K<sub>2</sub>VI<sub>5</sub>Br [I4mm, No. 107] was studied in HSE06 hybrid DFT, where its E<sub>form</sub> equals -1.2 eV atom⁻¹.
Within DFT (PBEsol), TiTa2Ge6 [C222] (+1.6% uniaxial strain along [001]) (remark: doubtful) is found to have a total energy per atom referenced to zero strain of 4.138 meV per atom.
tetragonal CHN [I4mm, No. 107] (at 2 gigapascals) was studied in Hartree-Fock, where its calculated energy gap equals 15.5 eV.
Within r2SCANh, ordered Sr<sub>2</sub>Mg<sub>0.5</sub>Zn<sub>0.5</sub>Sb<sub>2</sub> [Cm, No. 8] is found to have a calculated direct gap E<sub>g</sub>,dir of 1.490 eV.
Within MACE-MPA-0 (machine-learned potential), Ti<sub>3</sub>MoCo<sub>2</sub>Si<sub>2</sub>Ge [Pm, No. 6] is found to have an average volume per atom of 14 Å³/atom.
silicon-V (initial structure: P6/mmm) was studied in HSE06 hybrid DFT, where its average volume per atom equals 15 Å³/atom. In experiments on Si (Fd-3m), the volume is 20.02 Å³/atom (298 K, diffraction).
MnSe (manganese(II) selenide) [P6<sub>3</sub>mc, No. 186] was studied in DFT (PBEsol) (remark: not the ground state), where its largest on-site spin moment equals 4.244 μ_B.
Within EAM (force field), intermetallic Ag<sub>5</sub>Al<sub>4</sub> [P-1, No. 2] (remark: without LO-TO splitting) is found to have an ω<sub>max</sub>(Γ) of 253 cm^-1.
Within PET-MAD-S 1.6 (machine-learned potential), PdCu4Mg3Zn [Fmm2] is found to have a lowest zone-centre optic mode frequency (negative when imaginary) of 90.42 cm^-1.
Within revM06, rock-salt yttrium mononitride [Fm-3m, No. 225] (biaxial ε<sub>∥</sub> = -0.8%, (110) plane) is found to have a calculated direct gap E<sub>g</sub>,dir of 3.199 eV, a total energy per atom referenced to zero strain of 2.552 meV per atom and a mean in-plane stress σ<sub>∥</sub> (positive = tensile) of -3.255 GPa. When unstrained YN (Fm-3m) is measured, the smallest direct gap is 1.45 eV (powder, optical absorption edge).
Within HSE03, SnO<sub>2</sub> (stannic oxide) [P1, No. 1] is found to have a calculated direct gap E<sub>g</sub>,dir of 3.754 eV. As measured, SnO2 (rutile, P42/mnm) has a band gap of 3.8 eV (powder, UV-vis-NIR diffuse reflectance).
Sn<sub>2</sub>BiInSe<sub>2</sub>S<sub>3</sub> [Cm, No. 8] was studied in PET-OMat-S (machine-learned potential), where its E<sub>form</sub> equals -0.4 eV atom⁻¹.
Ti<sub>4</sub>PdPtNi<sub>2</sub>Si<sub>4</sub> [Pm, No. 6] (in the unit cell of Hf<sub>4</sub>PdPtNi<sub>2</sub>Si<sub>4</sub>) was studied in HSE03, where its calculated direct gap E<sub>g</sub>,dir equals 0.832 eV.
Ga<sub>6</sub>As<sub>5</sub>Sb [P3m1, No. 156] was studied in r2SCAN meta-GGA, where its E<sub>form</sub> equals -0.4 eV atom⁻¹.
ordered Cu<sub>2</sub>Cd<sub>0.5</sub>Hg<sub>0.5</sub>Br<sub>4</sub> [Amm2, No. 38] was studied in HSE06 hybrid DFT, where its strong-absorption onset (α = 10 μm⁻¹) equals 2.427 eV, its optical reflectivity at a wavelength of 589 nm equals 16.08 %, its RI at 589 nm equals 2.300, its extinction coefficient κ (λ = 589 nm) equals 0.272, its RI at 193 nm equals 1.967 and its extinction coefficient κ (λ = 193 nm) equals 0.769.
Within WC, VPO<sub>5</sub> (vanadium oxyphosphate) [P4<sub>2</sub>/mbc, No. 135] (+2% axial strain in the [001] direction) is found to have an average electron effective mass of 2.66 m₀.
Within r2SCAN meta-GGA, yttrium scandium selenide (YScSe) [P4/nmm, No. 129] (biaxial ε<sub>∥</sub> = +0.8%, (001) plane) is found to have a density of states within about 0.2 eV of the Fermi energy of 0.772 states/eV per atom, a total energy per atom referenced to zero strain of 1.369 meV per atom and a mean in-plane stress σ<sub>∥</sub> (positive = tensile) of 1.307 GPa.
Within r2SCAN meta-GGA, LuCo [Cmcm] is found to have an average volume per atom of 18 Å³/atom.
NaYSSe [R3m, No. 160] was studied in SevenNet-l3i5 (machine-learned potential), where its Hill shear modulus equals 22.28 GPa, its VRH-averaged elastic modulus E equals 56.50 GPa, its C11 equals 85.96 GPa, its C12 equals 27.71 GPa, its C13 equals 22.18 GPa and its C33 equals 57.50 GPa.
intermetallic YSn<sub>2</sub> [Cmcm, No. 63] (+2.4% (001) biaxial strain, out-of-plane dimension fixed) was studied in MVS, where its density of states within about 0.2 eV of the Fermi energy equals 0.412 states/eV per atom.
Mg2Zn3O5 [Imm2] (-1.5% biaxial strain in the (001) plane) was studied in MACE-MPA-0 (machine-learned potential), where its total energy per atom referenced to zero strain equals 1.926 meV per atom and its mean in-plane stress σ<sub>∥</sub> (positive = tensile) equals -1.705 GPa.
Within optPBE-vdW, gold nickel sulfide (AuNiS<sub>2</sub>) [C2/c, No. 15] (remark: doubtful: it includes the strain energy of another functional's geometry) is found to have an E<sub>form</sub> of -0.3 eV atom⁻¹.
CaSiP2O8 [C2/c] (-3.6% uniaxial strain along [001], other dimensions held) was studied in HSE06 hybrid DFT, where its calculated energy gap equals 7.9 eV.
Within PBEsol+SOC, Ni8N [Fm-3m] is found to have a magnetization M of 0.3 μB/atom.